DFT results

HSE06 predicts that Ba3V2O8 [R-3m] has a theoretical largest E_g near the Fermi energy of 5.442 eV and a theoretical highest occupied to lowest unoccupied eigenvalue gap of 5.442 eV. When it is measured, the band gap is 3.57 eV (powder, UV-vis diffuse reflectance).

r²SCAN predicts that a neutral vacant O site (VO) (site 1 of 5) in trigonal Zr2O [P312] (36-atom host supercell) has an average nearest-neighbor outward relaxation at the defect site of 0.025 Å and a largest host-atom relaxation distance of 0.047 Å.

HSE06 gives a neutral vacant O site (VO) in monoclinic AcMnOTe2 [C2/m] (30-atom host supercell) (remark: not the ground state) a net spin magnetic moment per cell of 26.5 Bohr magnetons and a largest local magnetic moment (spin contribution) of 4.425 Bohr magnetons.

r²SCAN predicts that a neutral Zn self-interstitial (Zn(i)) in monoclinic CdZn7SeTe7 [Pm] (32-atom supercell, referenced to the pure elements) has a formation energy of 2.13 eV.